Simulation summary

Compound  Space group  Method  Remark  Result  lab value
anatase titanium(IV) oxide  #141  r²SCAN+D3  -  maximum phonon frequency at Γ with the non-analytical term correction 869 1/cm  -
monoclinic cobalt thiophosphate  #12  AM05  it relaxed far from the starting structure  local spin moment on Co 0.00 Bohr magnetons  ordered moment 3.36 μB (for Co, at 4 K, by neutron diffraction, on a single crystal)